Al₂GaInSb₄ (No. 111) by PET-OMat-S+D3(BJ) (machine-learned potential) → atomic volume 30 A^3/atom
B₂Al₄P₅As (No. 156) by hybrid DFT (HSE06) → atomic volume 18 A^3/atom
AlN (No. 194) by hybrid DFT (HSE06) → atomic volume 8 A^3/atom; vs experiment: AlN (P63mc): volume = 10.43 Å³/atom (diffraction)
Sn₂ZrS₂Se₄ (No. 156) by rVV10 → atomic volume 26 A^3/atom
InNb₆V (No. 200) by DFT (r2SCAN) → atomic volume 18 A^3/atom
HgSe (No. 62), under biaxial strain of -2.25% in the (100) plane by PET-OMAD-S+D3(BJ) (machine-learned potential) (remark: doubtful: it relaxed to a cell whose proportions differ from the given one's by over 8%) → atomic volume 25 A^3/atom; vs experiment: unstrained HgSe (F-43m): volume = 28.07 Å³/atom (diffraction)
YNbN2 (P63/mmc), +3% biaxial strain in the (0001) plane by mBEEF → atomic volume 13 A^3/atom
SnGe₅Se₅Te (No. 156), at a pressure of 0.5 GPa by DFT (r2SCAN) → atomic volume 25 A^3/atom
CsRbAs2H2 (Cm) by DFT (r2SCAN) → atomic volume 28 A^3/atom
Ni2In-type CaH₂ (No. 194), unrelaxed symmetry: Cmcm by DFT-PBEsol → atomic volume 11 A^3/atom; vs experiment: CaH2 (Pnma): volume = 11.98 Å³/atom (diffraction)
Ag₂SrS₂ (No. 164) by PET-MAD-S 1.6 (machine-learned potential) → atomic volume 22 A^3/atom
ZnGaIrCa (No. 160) by optB88-vdW → atomic volume 21 A^3/atom
CsCoO2 (P4/nmm) by MACE-MPA-0+D3(BJ) (machine-learned potential) (remark: not the ground state) → atomic volume 17 A^3/atom
Ir₂BaBAs (No. 107) by hybrid DFT (HSE06) → atomic volume 19 A^3/atom
Cu4Al3GaGe4 (I4mm) by hybrid DFT (HSE06) → atomic volume 16 A^3/atom
ordered Mg₀.₂₅Zn₀.₇₅Te (No. 215), under biaxial strain of +1.5% in the (110) plane by DFT-PBEsol → atomic volume 30 A^3/atom